How well do first-principles methods describe Li4Be3(PO4)3Cl sodalite?

### Volume
| source | value | notes |
|---|---|---|
| r2SCAN | 11.19 Å³/atom | calculated |
| experiment | 11.24 Å³/atom | 298 K, diffraction |